When Cs6H2ClF3 [Cm] is calculated with hybrid DFT (HSE06), the calculated electronic band gap is 4.15 eV. When MoPtPdCu [F4̄3m] is calculated with hybrid DFT (HSE06), the calculated electronic band gap is 0.00 eV. When TiIn [P4/mmm] is calculated with DFT (LDA), the calculated electronic band gap is 0.00 eV. When SrLa₂PbO₆ [R3̄] is calculated with DFT-PBEsol, the calculated electronic band gap is 2.30 eV. We ran DFT-PBEsol on RbGeTe2 [I4/mcm] and found that its calculated electronic band gap is 0.00 eV. We ran hybrid DFT (HSE06) on IrCoRhAl₄ [Amm2] (+1% biaxial strain in the (001) plane) and found that its calculated electronic band gap is 0.00 eV. We ran r²SCAN+D3(BJ) on C₆H₈N₈O₈ [C2/m] (at 3 GPa) and found that its calculated electronic band gap is 0.97 eV. We ran rev-vdW-DF2 on SeO₂ [P4₂/mnm] and found that its calculated electronic band gap is 0.00 eV. When Ga₃Al₂P₄Sb [Imm2] (+1.5% biaxial strain in the (001) plane) is calculated with evGW0@PBEsol, the calculated electronic band gap is 1.44 eV. We ran hybrid DFT (HSE06) on In₂S₃ [Cc] (-1.5% uniaxial strain along [010]) and found that its calculated electronic band gap is 2.73 eV. Experiment gives unstrained In2S3 (beta, tetragonal, I41/amd) a band gap of 2.0 eV (single crystal, optical absorption). We ran HSE06+D3(BJ) on NbMoSe₄ [P3̄m1] (+1.5% uniaxial strain along [11-20], other dimensions held) and found that its calculated electronic band gap is 0.00 eV. We ran MS1 on C₁₂H₁₄Ru [P2₁2₁2₁] (at 3 GPa) and found that its calculated electronic band gap is 3.31 eV. When C2H4N2Te2 [P21/c] is calculated with evGW0@r²SCAN, the calculated electronic band gap is 2.75 eV. When Nb₃InO₉ [P6mm] is calculated with MVS, the calculated electronic band gap is 0.00 eV. When Sn2GeSeTe2 [P3m1] (-3% biaxial strain in the (0001) plane, other dimensions held) is calculated with HSE12s (remark: doubtful: the gap is so narrow that the bands may be crossed or inverted), the calculated electronic band gap is 0.03 eV. When HgPbSeTe [R3m] is calculated with HSEsol, the calculated electronic band gap is 0.48 eV. When half-Heusler ScAuSn [F-43m] is calculated with hybrid DFT (HSE06), the calculated electronic band gap is 0.31 eV. When Mg₃Zn₂S₂Te₃ [Imm2] is calculated with HISS, the calculated electronic band gap is 2.74 eV. When Hf₃W₂C₂N₃ [R3m] is calculated with hybrid DFT (HSE06), the calculated electronic band gap is 0.00 eV. When Pd₂Te [P6₃/mmc] is calculated with N12-SX, the calculated electronic band gap is 0.00 eV. When Ti₂N₂S [Cmc2₁] (+2% uniaxial strain along [001], other dimensions held) is calculated with HISS, the calculated electronic band gap is 2.45 eV. We ran MS0 on CaFe2B2 [I4/mmm] (at 2 GPa) and found that its calculated electronic band gap is 0.00 eV. When Sn₂SeTe [Pmn2₁] is calculated with GW (G0W0@HSE06), the calculated electronic band gap is 0.84 eV. When VPd₆In [P4/mmm] (at 10 GPa) is calculated with DFT-PBEsol, the calculated electronic band gap is 0.00 eV.